Formula  Symmetry  System  Method  Remark  Volume [Å³/atom]  observed
Ti3Ru intermetallic  Immm, #71  -1% isotropic strain within the (001) plane  r2SCAN  -  15  -
KNi2Se2 (potassium nickel selenide)  I4/mmm, #139  pressurized to 4 GPa  rev-vdW-DF2  -  18  KNi2Se2 (I4/mmm) at ambient pressure: volume = 20.49 Å³/atom (300 K, diffraction)
MnGaSn intermetallic  I4mm, #107  +1% isotropic strain within the (001) plane  HISS  -  21  -
Cd3SSe3Sn  R3m, #160  -  MS0  -  23  -
BaPdGe3 (barium palladium germanide)  I4mm, #107  -  MS-B86bl  -  22  -
Zr2PtNiGe2  R3m  -  HSE06  -  18  -
NiSn intermetallic  P63/mmc, #194  -  PET-MAD-S 1.6 (machine-learned potential)  -  17  volume = 18.18 Å³/atom (diffraction)
hexagonal close-packed Ru  -  -  LDA  -  13  volume = 13.57 Å³/atom (diffraction)
PbTa2O6 (lead tantalum oxide)  P4/mmm, #123  -  LDA  -  13  -
Y3MgPt4Sb4 (yttrium magnesium platinum antimonide)  P-43m, #215  -  PET-OMAD-S (machine-learned potential)  -  23  -
Se7Si5  C2/m, #12  -  HSE06  doubtful: it relaxed to a cell whose proportions differ from the given one's by over 8%  24  -
Pb3HgSnTe5 (lead mercury tin telluride)  R3m, #160  -  r2SCAN  -  33  -
AsIn3Sb2  P3m1, #156  -  r²SCAN+SOC  -  33  -
Cs2AuCdI  P4/nmm  at 4 GPa  PET-OMat-S (machine-learned potential)  -  36  -
YScIn2N4  Cm  -  PBEsol  -  13  -
ZrAuCu2 intermetallic  Pmm2, #25  -  PET-MAD-S 1.6 (machine-learned potential)  doubtful: it relaxed to a cell whose proportions differ from the given one's by over 8%  16  -
Ta2Nb3W intermetallic  Cmmm, #65  -  PBEsol  -  17  -
CdS3Te2Zn4  R3m, #160  +1.5% isotropic strain within the (11-20) plane  r2SCAN  -  25  -
2H-Te2W  P63/mmc, #194  -0.8% [0001] uniaxial strain  rVV10  -  26  -
KMg2Cd2Sb3 (potassium magnesium cadmium antimonide)  R-3m, #166  -  HISS  -  31  -
LiAgGa2S4 (lithium silver gallium sulfide)  I-4, #82  -  AM05  -  21  -
VWSe2Te2  P3m1  -  rVV10  -  24  -
BaMgGa3  F222  -  LDA  -  22  -
Ba3PtAu2As3  R32  -  HSE12  -  27  -
SnC (tin carbide)  P63mc, #186  -  N12  -  16  -
BeSTeZn  R3m, #160  -  PBEsol  -  21  -
SrCa2Cd intermetallic  P4mm, #99  -  r²SCAN+SOC  -  38  -
TiTe2 (titanium telluride)  Fd-3m, #227  -  HSE06  -  28  TiTe2 (P-3m1): volume = 26.76 Å³/atom (diffraction)
AlAsIn3P3  Pmm2, #25  -  r2SCAN  -  25  -
SnGe (tin germanide)  P-6m2, #187  -1% [0001] uniaxial strain  PET-OMat-S (machine-learned potential)  -  30  -
Li2GaAlSe2S2  C2  -  r²SCAN0  -  21  -
LaInO3  R-3c  -  PBEsol  -  14  LaInO3 (Pnma): volume = 13.97 Å³/atom (295 K, diffraction)